According to r²SCAN, Ba₂TiSnO₆ [P4/mmm] (-1.2% uniaxial strain along [001]) has a mean transverse strain of 0.308 %. According to r²SCAN, B2 RbBr (+2.25% uniaxial strain along [110]) has an energy relative to the unstrained cell of 1.115 meV/atom and a uniaxial stress, positive in tension of 0.469 GPa. At the GGA-PBE level, TaV₄WC₆ [P6̄] (+0.8% biaxial strain in the (0001) plane) shows a calculated band gap of 0.00 eV. At the r²SCAN level, layered perovskite KLaTiO₄ (+1.6% biaxial strain in the (001) plane) shows a lattice constant a of 3.900 Å, a lattice constant c of 13.26 Å, a density of 4.772 g/cm³, a mean distance to the nearest neighbour of 2.124 Å, a shortest distance from La to its first shell of neighbours of 2.330 Å and a longest distance from La to its first shell of neighbours of 2.799 Å. Experiment gives unstrained KLaTiO4 (P4/nmm) a = 3.842, c = 13.47 Å (298 K, X-ray powder diffraction).